First-principles data

At the DFT (PBEsol) level, tetragonal Al₂N₅Sc₂Y (space group I4mm) shows a hole mass (harmonic mean over directions) of 0.410 m_e.
At the SevenNet-0 (machine-learned potential) level, orthorhombic AlAs₂B₃N₂ (space group Pmm2) (remark: doubtful: it includes the strain energy of another functional's geometry) shows a formation energy of -0.03 eV/atom.
According to DFT (PBEsol), ZrTi3Si4 (space group Pmmm) (+1% uniaxial strain along [100]) has a volume of 15.0 Å³/atom.
At the r2SCAN meta-GGA level, orthorhombic HfO₆Sr₂Ti (space group Pmm2) shows a mean electron effective mass of 1.34 m_e.
According to DFT (PBEsol), Ta3V7Ge6 (space group P-62m) has a volume of 14.4 Å³/atom.
At the revPBE+D3(BJ) level, In2AlAs3 (space group P3m1) shows an elastic constant C33 of 119.0 GPa, an elastic constant C44 of 25.78 GPa, a Poisson's ratio (Hill average) of 0.294, a Vickers hardness (empirical estimate) of 4.512 GPa, a longitudinal speed of sound in a polycrystal of 4.474 km/s and a transverse speed of sound in a polycrystal of 2.418 km/s.
At the rigid-ion Morse (force field) level, MgSiO3 (space group R3c) (-0.8% uniaxial strain along [1-100]) shows an energy relative to the unstrained cell of 0.503 meV/atom and a uniaxial stress, positive in tension of -2.289 GPa.
According to HSE06@PBE, α-germanium telluride (space group R3m) (ε_biax = +0.8% in the (0001) plane) has a computed band gap of 0.74 eV. Experimentally, unstrained GeTe (R3m) has an optical gap of 0.8 eV (crystalline, approximate absorption edge, probably Burstein-shifted above the true gap).
At the DFT-LDA level, trigonal NbSeTe (space group P3m1) (ε_biax = -3.6% in the (0001) plane) shows a density of states within about 0.4 eV of the Fermi level of 0.825 states/eV per atom.
According to WC, trigonal Al₂Cu₉Ru (space group P3̄m1) (remark: doubtful: it includes the strain energy of another functional's geometry) has a formation energy of -0.01 eV/atom.
According to PET-MAD-S 1.6 (machine-learned potential), orthorhombic Hf₂N₄TiZr (space group Pmm2) (ε_biax = +1% in the (001) plane) has a volume of 11.5 Å³/atom.
According to PBE+D3(BJ), TaMoSe4 (space group Cm) has a density of states within about 0.2 eV of the Fermi level of 0.529 states/eV per atom.
At the PET-OMAD-S (machine-learned potential) level, luzonite Al₀.₂₅Ga₀.₇₅As (space group P4̄3m) shows a lowest optical phonon at the zone centre (negative if imaginary) of 68.31 cm⁻¹.
According to PW91, β-silicon carbide has a computed smallest direct gap of 4.556 eV. Experiment gives SiC (F-43m) a smallest direct gap of 6.0 eV (cubic, 300 K).
At the HSE03 level, orthorhombic GeO₃Zr (space group Amm2) shows a computed smallest direct gap of 3.982 eV.
At the DFT (PBEsol) level, trigonal Al₂Ga (space group P3̄m1) (ε_biax = +1.2% in the (0001) plane) shows a density of states within about 0.2 eV of the Fermi level of 0.383 states/eV per atom, a mean Fermi velocity of 13.95 10⁵ m/s, an energy relative to the unstrained cell of 2.058 meV/atom and a mean in-plane stress, positive in tension of 0.666 GPa.
At the DFT-LDA level, rock-salt tantalum carbide shows an elastic constant C44 of 193.8 GPa, a Poisson's ratio (Hill average) of 0.226, a longitudinal speed of sound in a polycrystal of 6.818 km/s, a transverse speed of sound in a polycrystal of 4.057 km/s and an elastic Debye temperature of 605.9 K. Experiment gives it a C44 of 190 GPa (B1, single crystal, neutron data), a Poisson's ratio of 0.24 (face centered cubic) and a Debye temperature of 489 K (calorimetric, computed per mole of metal atoms only, low-temperature specific heat).
According to DFT-LDA, tetragonal AlNaSi (space group P4/nmm) (+0.75% uniaxial strain parallel to [001]) has a volume of 19.9 Å³/atom. Experimentally, unstrained AlNaSi (P4/nmm) has a volume of 21.03 Å³/atom (diffraction).
According to rev-vdW-DF2, hexagonal MoS₄Ta (space group P6̄m2) has a volume of 18.6 Å³/atom.
According to DFT (PBE), VNbC2 (space group R-3m) has a formation energy of -0.51 eV/atom.
At the DFT (PBE) level, rhombohedral AlGa₂O₆Sc (space group R3) (remark: doubtful) shows a hole mass (harmonic mean over directions) of 2.098 m_e.
According to MACE-MPA-0 (machine-learned potential), orthorhombic barium titanate (space group Amm2) has a volume of 13.5 Å³/atom. In the lab, it shows a volume of 12.87 Å³/atom (diffraction).
According to PET-OMat-S (machine-learned potential), C14 Fe₂Ti ((0001) plane strained biaxially by -2.4%, remaining dimensions unchanged) has an energy relative to the unstrained cell of 11.83 meV/atom and a mean in-plane stress, positive in tension of -6.753 GPa.
According to DFT (PBEsol), monoclinic NbO₅Ta (space group P2₁/m) (at 16 GPa) has a hole mass (harmonic mean over directions) of 1.926 m_e.